Calculated properties

tungsten germanide W2Ge3 (No. 139)
functional: PBEsol
compression modulus: 199 GPa

Li2MgCdBiSb (Pmm2)
functional: PBEsol
computed energy band gap: 0.31 eV

RbAu2PSe4 (I222), at 1.5 GPa
functional: SOGGA
computed E_g (direct): 0.285 eV

wurtzite InSb (No. 186), +5.4% [1-100]/[0001] shear strain
functional: PET-OMat-S (machine-learned potential)
ΔE vs. the undeformed cell: 5.403 meV atom⁻¹
tangential stress: 0.869 GPa

intermetallic MnCo3 (No. 166), fixed RuCo3 cell
functional: r²SCAN
mean NN distance: 2.521 Å
⟨d⟩ from the Mn site to its 12 NNs: 2.585 Å

aluminum antimonide AlSb (No. 136)
functional: TM
V/N: 30.5 Å^3/atom
measured: AlSb (F-43m): volume 28.86 Å³/atom (diffraction)

intermetallic TaIr4Al5 (No. 123)
functional: r²SCAN+rVV10
remark: doubtful: it includes the strain energy of another functional's geometry
formation enthalpy: -0.90 eV/atom

rock salt SrO (No. 225)
functional: LDA
remark: without LO-TO splitting
highest Γ-point phonon frequency: 220 1/cm
measured: highest zone-centre phonon 224 cm⁻¹